First-principles data

crystal & space group & system & method & remark & result & observed \\
\hline
AuLa$_3$O & Pm$\bar{3}$m, #221 & (211) surface plane & r2SCAN+rVV10 & - & surface energy 0.98 J/m2 & - \\
GdNa$_3$I$_6$ & C2, #5 & (001) surface plane & DFT-r2SCAN & may be polar & surface energy 0.25 J/m2 & - \\
MnGdO$_4$ & I4$_1$/amd, #141 & - & r2SCAN+U & - & magnetic moment 0.00 Bohr magnetons per atom & - \\
CsZr2(PO4)3 & R-3c & - & DFT-r2SCAN & - & mass density 3.70 g/cm³; energy relative to competing phases -42 meV per atom; E$_{coh}$ per atom 6.10 eV/atom & density 3.72 g/cm³ (single crystal, directly measured density) \\
MgLi$_2$GeO$_4$ & Pmn2$_1$, #31 & - & DFT-r2SCAN & - & mass density 3.37 g/cm³; energy relative to competing phases -7 meV per atom; E$_{coh}$ per atom 4.85 eV/atom & - \\
ilmenite SnZnO$_3$ & - & - & DFT-HSE06 & - & computed band gap 3.34 eV & band gap 3.7 eV (powder, optical absorption) \\
SrHfB2O6 & R-3 & - & r2SCAN+rVV10 & - & atomic volume 12.0 A^3/atom & - \\
MgIn2S4 & Fd-3m & - & G0W0 with spin-orbit coupling & - & computed band gap 3.10 eV & - \\
NbOsSi & Pnma & - & DFT-r2SCAN & - & formation energy from the elements -0.63 eV/atom & - \\
InAu$_2$Th & Fm$\bar{3}$m, #225 & - & r2SCAN+rVV10 & - & formation energy from the elements -0.69 eV/atom & - \\
AsS$_2$ & C2, #5 & - & r2SCAN+rVV10 & - & magnetic moment 0.00 Bohr magnetons per atom & - \\
Al$_4$Mn$_3$ & Immm, #71 & - & revTPSS & - & formation energy from the elements -0.24 eV/atom & - \\
Pt$_5$Mg$_2$Ge & Cmmm, #65 & (221) surface plane & RPBE & - & E$_{ads}$(H) from RPBE -0.54 eV; RPBE-calculated adsorption energy E$_{ads}$ for OH 0.08 eV; RPBE adsorption energy of H relative to that of OH -0.62 eV & - \\
K2Ge2Si2O7 & P-3m1 & - & DFT-r2SCAN & - & separation between the self-trapped electron level and the bottom of the conduction band 1.93 eV; stabilization energy due to electron self-trapping 0.40 eV & - \\
AgLiO & I4/mmm, #139 & - & r2SCAN+rVV10 & - & rigidity modulus 26 GPa; elastic modulus 70 GPa & - \\
Al$_4$Ag$_5$ & P$\bar{1}$, #2 & - & r2SCAN, from the Fermi surface & - & average Drude plasma frequency 5.92 eV & - \\
Sc$_7$Sb$_2$Te$_2$ & Imm2, #44 & (010) surface plane & the study of adsorption in BEEF-vdW (on RPBE's structures) & - & BEEF-vdW ensemble uncertainty in the O adsorption energy 0.42 eV & - \\
NbMg$_2$N$_3$ & C2/c, #15 & - & DD-RSH-CAM with spin-orbit coupling & - & computed smallest vertical gap relative to the band gap E$_g$, both from DD-RSH-CAM 0.74 eV & - \\
Ag2HgGeSe4 & I-4 & - & DFT-r2SCAN & - & magnetic moment 0.00 Bohr magnetons per atom & - \\
Al$_2$Sr$_3$P$_4$ & C2/c, #15 & gap: HSE06, wavelength: 589, thickness: 500 & an independent-particle absorption spectrum (r2SCAN, shifted to HSE06's gap) & - & computed absorption onset relative to the band gap 0.60 eV; refractive index at a wavelength of 589 nm 3.04; birefringence (λ = 589 nm) 0.136 & - \\
GeSi$_{15}$F$_{64}$ & P$\bar{4}$3m, #215 & (110) surface plane & DFT-r2SCAN & - & surface energy 0.05 J/m2 & - \\
ThCu$_2$Rb$_2$Se$_4$ & C2/m, #12 & - & DFT-r2SCAN & - & formation energy from the elements -1.31 eV/atom & - \\
InNb3O9 & P21 & - & the study of doping limits (r2SCAN+rVV10, against HSE06's band edges) & - & n-type Fermi-level limit below E$_C$ 0.08 eV; lowest Fermi level attainable by p-type doping, referenced to the VBM 2.35 eV & - \\
c-Zr3N4 & I-43d & interstitial Si & a hydrogen-like model (on r2SCAN's band mass) & a hydrogen-like estimate & donor depth below E$_c$ 0.00 eV; min(E$_T$ − E$_V$, E$_C$ − E$_T$) for the deepest defect level 0.05 eV & - \\